DFT results

Within PET-OMat-S (machine-learned potential), monoclinic Au3PdSn4 in P2/m (-1% strain applied along the [100] axis) is found to have a mean atomic volume of 23.0 Å³ per atom.
GaAlO3 in R3 was studied in MACE-MPA-0 (machine-learned potential), where its mean atomic volume equals 9.3 Å³ per atom.
rhombohedral AgCu3Se2 in R-3m was studied in r²SCAN, where its mean atomic volume equals 16.9 Å³ per atom.
Within PET-MAD-S 1.6 (machine-learned potential), orthorhombic SrBi in Cmcm (remark: doubtful: it relaxed to a cell whose proportions differ from the given one's by over 8%) is found to have a mean atomic volume of 38.0 Å³ per atom.
orthorhombic ordered Sn2.25Si0.75O4 in C222 (-3% equibiaxial strain in (001)) was studied in PET-MAD-S 1.6 (machine-learned potential), where its mean atomic volume equals 13.6 Å³ per atom.
orthorhombic ordered Hf0.5Ti0.5Ge in Cmmm (+1.5% equibiaxial strain in (100)) was studied in GGA-PBEsol, where its mean atomic volume equals 17.2 Å³ per atom.
Zn2InScO5 in P63/mmc was studied in GGA-PBEsol, where its mean atomic volume equals 12.5 Å³ per atom.
Within r²SCAN, tetragonal Bi2RuVO6 in P4/mmm (pressure: 8 GPa) (remark: doubtful) is found to have a mean atomic volume of 11.6 Å³ per atom.
Within GGA-PBEsol, tetragonal ordered Ba0.5Sr0.5Zr0.5Ti0.5O3 in P4/nmm is found to have a mean atomic volume of 13.2 Å³ per atom.
Within Tersoff (force field), orthorhombic tridymite (SiO2) in C222_1 is found to have a mean atomic volume of 15.7 Å³ per atom. In experiments on it, the volume is 15.08 Å³/atom (diffraction).
Within PET-OMat-S (machine-learned potential), VTaTiC3 in P3m1 is found to have a mean atomic volume of 10.2 Å³ per atom.
L10 NiCu in P4/mmm (-1.6% equibiaxial strain in (001)) was studied in PET-OMat-S (machine-learned potential), where its mean atomic volume equals 11.1 Å³ per atom.
Within MACE-MPA-0 (machine-learned potential), orthorhombic MgZnSiO4 in Imma (-2.4% strain applied along the [010] axis) is found to have a mean atomic volume of 9.8 Å³ per atom.
Within GGA-PBE, tetragonal LaScSi in I4/mmm is found to have a mean atomic volume of 25.6 Å³ per atom.
Within GGA-PBE, hexagonal VAl2 in P6/mmm is found to have a mean atomic volume of 14.8 Å³ per atom.
monoclinic GeSi2O6 in C2 (-1.2% strain applied along the [100] axis) was studied in GGA-PBE, where its mean atomic volume equals 13.5 Å³ per atom.
monoclinic CoCuAl5 in Cm was studied in PET-OMat-S (machine-learned potential), where its mean atomic volume equals 14.3 Å³ per atom.
Within optB88-vdW, L12 FeNi3 in Pm-3m (+1.5% strain applied along the [001] axis) is found to have a mean atomic volume of 11.1 Å³ per atom. When unstrained FeNi3 (Pm-3m) is measured, the volume is 11.14 Å³/atom (diffraction).
Within MACE-MPA-0 (machine-learned potential), rhombohedral AlInO3 in R3c is found to have a mean atomic volume of 10.6 Å³ per atom.
tetragonal YCd4SbO4 in P4/mmm (pressure: 5 GPa) was studied in GGA-PBE, where its mean atomic volume equals 17.4 Å³ per atom.
SiSn in Fmmm was studied in GGA-PBEsol, where its mean atomic volume equals 28.2 Å³ per atom.
Within PET-OMat-S (machine-learned potential), tetragonal Ta2Si in I4/mcm (+3% equibiaxial strain in (100)) is found to have a mean atomic volume of 16.7 Å³ per atom.
cubic LuNi4Sn in F-43m (-1% equibiaxial strain in (001)) was studied in GGA-PBEsol, where its mean atomic volume equals 13.5 Å³ per atom. Measurements on unstrained LuNi4Sn (F-43m) find a volume of 14.18 Å³/atom (diffraction).
tetragonal AgGaTe2 in I-42d was studied in r²SCAN, where its mean atomic volume equals 30.6 Å³ per atom. Experiment gives it a volume of 29.51 Å³/atom (diffraction).